Computed values

* H4FeO2Cl2 in C2/m: PBEsol+U (remark: doubtful: it relaxed to a cell whose proportions differ from the given one's by over 8%) volume 11.5 Å³/atom [lab value: volume 12.06 Å³/atom (diffraction)]
* Zn5S4Te in I-4m2: GGA-PBEsol volume 20.8 Å³/atom
* ordered Ga0.8Al0.2As in Cm: PET-OMat-S (machine-learned potential) volume 23.8 Å³/atom
* InGa5P3As3 in Pm: GGA-PBEsol volume 22.2 Å³/atom